First-principles data

| Formula | Symmetry | Case | Theory | Remark | Result | expt. |
|---|---|---|---|---|---|---|
| Ta₃NbO₁₀ | Cm | -0.8% (001) biaxial strain | hybrid DFT (HSE06) | - | lattice constant a 7.604 Å; lattice constant b 7.632 Å; lattice constant c 6.822 Å; density 6.957 g/cm³; mean distance to the nearest neighbour 1.912 Å; shortest distance from O to its first shell of neighbours 1.864 Å | - |
| Ba₂TcSe₄ | I4/mmm | - | DFT (r2SCAN) | - | lattice constant a 4.846 Å; lattice constant c 16.77 Å; density 5.805 g/cm³; mean distance to the nearest neighbour 2.733 Å; shortest distance from Tc to its first shell of neighbours 2.423 Å; longest distance from Tc to its first shell of neighbours 2.716 Å | - |
| Mn13Co2 | C2/m | at 7.5 GPa | DFT-PBEsol | doubtful | lattice constant a 10.31 Å; lattice constant b 3.426 Å; lattice constant c 8.744 Å; density 9.125 g/cm³; mean distance to the nearest neighbour 2.392 Å; shortest distance from Co to its first shell of neighbours 2.399 Å | - |
| Sn5Ge10Pb | P3m1 | +2% biaxial strain in the (0001) plane | DFT (r2SCAN) | - | lattice constant a 4.344 Å; lattice constant c 27.93 Å; density 5.555 g/cm³; mean distance to the nearest neighbour 2.582 Å; shortest distance from Ge to its first shell of neighbours 2.447 Å; longest distance from Ge to its first shell of neighbours 2.757 Å | - |
| MnSn6 | Cmcm | - | DFT-PBEsol | - | lattice constant a 8.879 Å; lattice constant b 6.595 Å; lattice constant c 11.56 Å; density 7.530 g/cm³; mean distance to the nearest neighbour 2.836 Å | - |
| Zn₂SnGeAs₄ | C2 | - | DFT (r2SCAN) | - | lattice constant a 8.159 Å; lattice constant b 11.49 Å; lattice constant c 5.770 Å; density 5.396 g/cm³; mean distance to the nearest neighbour 2.473 Å | - |
| CaTiF6 | R-3m | - | hybrid DFT (HSE06) | - | lattice constant a 7.005 Å; lattice constant c 6.945 Å; density 3.408 g/cm³; mean distance to the nearest neighbour 1.947 Å | - |
| HfZrTi₂Ni₄Si₄ | Cm | +2.4% axial strain in the [100] direction | DFT (r2SCAN) | - | lattice constant a 7.215 Å; lattice constant b 7.044 Å; lattice constant c 7.093 Å; density 6.782 g/cm³; mean distance to the nearest neighbour 2.420 Å; shortest distance from Zr to its first shell of neighbours 2.638 Å | - |
| B19 VPt | - | +1.2% axial strain in the [100] direction | DFT (r2SCAN) | - | lattice constant a 4.435 Å; lattice constant b 2.678 Å; lattice constant c 4.759 Å; density 14.45 g/cm³; mean distance to the nearest neighbour 2.678 Å; shortest distance from Pt to its first shell of neighbours 2.678 Å | VPt (Pmma): a = 4.42 Å (on the paper's own axes) |
| Po₃AsP | P2/c | - | r2SCAN+D3(BJ) | - | lattice constant a 10.16 Å; lattice constant b 8.205 Å; lattice constant c 7.076 Å; density 8.254 g/cm³; mean distance to the nearest neighbour 2.788 Å; β of the conventional cell 91.63 ° | - |
| alpha-MoB₂ | P6/mmm | -1.5% (112̄0) biaxial strain | DFT (r2SCAN) | - | lattice constant a 2.990 Å; lattice constant c 3.275 Å; density 7.610 g/cm³; mean distance to the nearest neighbour 1.937 Å; shortest distance from Mo to its first shell of neighbours 2.370 Å; longest distance from Mo to its first shell of neighbours 2.396 Å | unstrained MoB2 (AlB2 (C32) type, P6/mmm): a = 3.06 Å (boron-deficient, near 70 at.% B, X-ray diffraction); unstrained MoB2 (hexagonal, P6/mmm): density = 7.8 g/cm³ |
| Cd₄ZnS₅ | R3m | +2.4% (0001) biaxial strain | DFT (r2SCAN) | - | lattice constant a 4.179 Å; lattice constant c 49.41 Å; density 4.502 g/cm³; mean distance to the nearest neighbour 2.498 Å; shortest distance from Cd to its first shell of neighbours 2.547 Å; longest distance from Cd to its first shell of neighbours 2.555 Å | - |
| B20 PtAl | P2₁3 | - | DFT (r2SCAN) | - | lattice constant a 4.878 Å; density 12.71 g/cm³; mean distance to the nearest neighbour 2.604 Å | a = 4.866 Å (FeSi type), density = 12.8 g/cm³ (X-ray) |
| Cu2Te | Cmcm | - | r2SCAN+D3(BJ) | - | lattice constant a 4.072 Å; lattice constant b 14.18 Å; lattice constant c 3.961 Å; density 7.395 g/cm³; mean distance to the nearest neighbour 2.501 Å; shortest distance from Te to its first shell of neighbours 2.541 Å | Cu2Te (hexagonal, P6/mmm): density = 7.27 g/cm³ |
| LaMnSbO₆ | P312 | - | DFT-PBEsol | - | lattice constant a 5.122 Å; lattice constant c 5.180 Å; density 5.807 g/cm³; mean distance to the nearest neighbour 1.971 Å; shortest distance from Mn to its first shell of neighbours 1.901 Å; longest distance from Mn to its first shell of neighbours 1.901 Å | - |
| wolframite-type NiMoO₄ | P2/c | -2% (001) biaxial strain | hybrid DFT (HSE06) | - | lattice constant a 4.514 Å; lattice constant b 5.573 Å; lattice constant c 4.931 Å; density 5.854 g/cm³; mean distance to the nearest neighbour 1.846 Å; shortest distance from Mo to its first shell of neighbours 1.767 Å | - |
| La₂Ir₅PtCd | Cm | at 20 GPa | DFT (r2SCAN) | - | lattice constant a 9.499 Å; lattice constant b 5.443 Å; lattice constant c 6.128 Å; density 16.21 g/cm³; mean distance to the nearest neighbour 2.638 Å; shortest distance from La to its first shell of neighbours 2.912 Å | - |
| CaNi₂Sb₂O₄Se₂ | I4/mmm | +2.4% axial strain in the [110] direction | r2SCAN+rVV10 | - | lattice constant a 3.780 Å; lattice constant c 25.31 Å; density 5.723 g/cm³; mean distance to the nearest neighbour 2.203 Å; shortest distance from O to its first shell of neighbours 2.091 Å; longest distance from O to its first shell of neighbours 2.091 Å | - |
| IrCu₆ | R3̄m | +0.5% axial strain in the [0001] direction | DFT (r2SCAN) | - | lattice constant a 4.075 Å; lattice constant c 17.60 Å; density 11.29 g/cm³; mean distance to the nearest neighbour 2.440 Å; shortest distance from Ir to its first shell of neighbours 2.524 Å; longest distance from Ir to its first shell of neighbours 2.859 Å | - |
| Co₃PtCu | R3m | at 7.5 GPa | DFT (r2SCAN) | - | lattice constant a 2.569 Å; lattice constant c 30.91 Å; density 12.27 g/cm³; mean distance to the nearest neighbour 2.470 Å; shortest distance from Cu to its first shell of neighbours 2.502 Å; longest distance from Cu to its first shell of neighbours 2.569 Å | - |
| ScHfAu₄ | C2/m | - | DFT (r2SCAN) | - | lattice constant a 9.400 Å; lattice constant b 3.562 Å; lattice constant c 7.077 Å; density 15.30 g/cm³; mean distance to the nearest neighbour 2.879 Å; β of the conventional cell 112.1 ° | - |
| C₆H₉BrN₂S₂ | C2/c | - | HSE06+D3 | - | lattice constant a 21.11 Å; lattice constant b 7.759 Å; lattice constant c 11.35 Å; density 1.812 g/cm³; mean distance to the nearest neighbour 1.265 Å; β of the conventional cell 93.25 ° | a = 21.244, b = 7.807, c = 11.406 Å (single crystal, 291 K, single-crystal X-ray diffraction, on the paper's own axes) |
| H₈TiN₂F₆ | P3̄m1 | at 1 GPa | HSE06+D3 | - | lattice constant a 5.866 Å; lattice constant c 4.628 Å; density 2.384 g/cm³; mean distance to the nearest neighbour 1.369 Å; shortest distance from F to its first shell of neighbours 1.868 Å; change in volume -2.748 % | H8TiN2F6 (P-3m1) at ambient pressure: a = 5.92, c = 4.702 Å (diffraction) |
| Ag2CdZn3Ga2S8 | P1 | at 4 GPa | hybrid DFT (HSE06) | - | lattice constant a 6.340 Å; lattice constant b 6.587 Å; lattice constant c 7.816 Å; density 4.681 g/cm³; mean distance to the nearest neighbour 2.307 Å; shortest distance from Ag to its first shell of neighbours 2.476 Å | - |
| C₄₀H₂₄S₂ | P1̄ | at 1 GPa | rVV10 | - | lattice constant a 7.174 Å; lattice constant b 8.385 Å; lattice constant c 11.67 Å; density 1.506 g/cm³; mean distance to the nearest neighbour 1.182 Å; shortest distance from C to its first shell of neighbours 1.085 Å | C40H24S2 (P-1): a = 7.505, b = 8.63, c = 11.651 Å (single crystal, 200 K, single-crystal X-ray diffraction, on the paper's own axes) |
| Hf₂TaSe₆ | R3̄ | +0.8% (0001) biaxial strain | r2SCAN+D3(BJ) | - | lattice constant a 6.368 Å; lattice constant c 18.57 Å; density 7.726 g/cm³; mean distance to the nearest neighbour 2.622 Å; shortest distance from Se to its first shell of neighbours 2.611 Å; longest distance from Se to its first shell of neighbours 2.661 Å | - |
| NbCo₃ | I4/mmm | at 4.5 GPa | DFT-PBEsol | - | lattice constant a 3.575 Å; lattice constant c 7.191 Å; density 9.748 g/cm³; mean distance to the nearest neighbour 2.528 Å; shortest distance from Nb to its first shell of neighbours 2.528 Å; longest distance from Nb to its first shell of neighbours 2.535 Å | - |
| HfZrMoO₆ | Cm | - | DFT (r2SCAN) | - | lattice constant a 15.47 Å; lattice constant b 3.313 Å; lattice constant c 4.062 Å; density 7.623 g/cm³; mean distance to the nearest neighbour 2.068 Å; β of the conventional cell 104.9 ° | - |
| BaSrCo4P8 | P4/mmm | +3% biaxial strain in the (001) plane | DFT (r2SCAN) | - | lattice constant a 6.775 Å; lattice constant c 5.322 Å; density 4.815 g/cm³; mean distance to the nearest neighbour 2.319 Å; shortest distance from Co to its first shell of neighbours 2.178 Å; longest distance from Co to its first shell of neighbours 2.195 Å | - |
| Sc₃CoAg₂ | Cmmm | +1.2% (001) biaxial strain | DFT (r2SCAN) | - | lattice constant a 4.689 Å; lattice constant b 14.02 Å; lattice constant c 6.716 Å; density 6.162 g/cm³; mean distance to the nearest neighbour 2.779 Å; shortest distance from Sc to its first shell of neighbours 2.683 Å | - |
| AgAlSe₂O₈ | C2/m | at 6 GPa | hybrid DFT (HSE06) | - | lattice constant a 7.845 Å; lattice constant b 5.280 Å; lattice constant c 6.955 Å; density 4.870 g/cm³; mean distance to the nearest neighbour 1.716 Å; shortest distance from Ag to its first shell of neighbours 2.484 Å | - |
| Ba₂YZrO₆ | C2/m | at 10 GPa | DFT (r2SCAN) | - | lattice constant a 10.27 Å; lattice constant b 5.903 Å; lattice constant c 6.005 Å; density 6.174 g/cm³; mean distance to the nearest neighbour 2.187 Å; shortest distance from Zr to its first shell of neighbours 2.064 Å | - |